DFT results

PBEsol gives Si8C2SnGe5 in Fmm2 a cell volume per atom of 18.7 A^3/atom.
PBEsol gives trigonal Hg₃Zn₅S₅Se₃ in P3m1 a cell volume per atom of 22.6 A^3/atom.
CHGNet 0.3.0 (machine-learned potential) gives orthorhombic Nd₂Ru₂Al in Immm (at 5 GPa) (remark: doubtful: it relaxed to a cell whose proportions differ from the given one's by over 8%) a cell volume per atom of 20.3 A^3/atom.
PET-MAD-S 1.6 (machine-learned potential) predicts that orthorhombic Ta₅C₆ in Cmmm (remark: doubtful: the cells may differ in a second way, such as a distortion that only some of them made, so their differences needn't come from the stated change) has a cell volume per atom of 11.8 A^3/atom.
SevenNet-0 (machine-learned potential) gives wolframite-type NiMoO₄ a cell volume per atom of 11.2 A^3/atom.
r2SCAN+SOC gives trigonal In₅AlP₄Sb₂ in P3m1 a cell volume per atom of 27.7 A^3/atom.
PBEsol predicts that Ca2MgPd4Al3 in P-4m2 has a cell volume per atom of 19.1 A^3/atom.
PBEsol predicts that cubic Rb₃FeH₆ in Fm3̄m has a cell volume per atom of 15.4 A^3/atom.
r2SCAN gives tetragonal ordered TaW₀.₈Mo₀.₂ in P4/mmm a cell volume per atom of 16.7 A^3/atom.
In experiments on unstrained MnFe2Si (Fm-3m), the volume is 10.92 Å³/atom (diffraction). LDA gives Heusler MnFe₂Si (+2% biaxial strain parallel to (001)) a cell volume per atom of 10.3 A^3/atom.
PET-OMat-S (machine-learned potential) predicts that tetragonal Ca₅Ga₄Pb in P4/mmm (remark: doubtful: it relaxed to a cell whose proportions differ from the given one's by over 8%) has a cell volume per atom of 26.0 A^3/atom.
r2SCAN predicts that tetragonal TaPt₅ in P4/mmm has a cell volume per atom of 15.7 A^3/atom.
PBEsol predicts that MgPtNiIn in F-43m (at 8 GPa) has a cell volume per atom of 14.6 A^3/atom.
PET-MAD-S 1.6+D3(BJ) (machine-learned potential) gives hexagonal NaAlO₂ in P6₃/mmc a cell volume per atom of 11.0 A^3/atom.
HSE06 gives TiMo6 in Fmmm a cell volume per atom of 15.5 A^3/atom.
When PdCu (Pm-3m) is measured, the volume is 13.34 Å³/atom (diffraction). PBEsol gives orthorhombic PdCu in Pnma a cell volume per atom of 13.1 A^3/atom.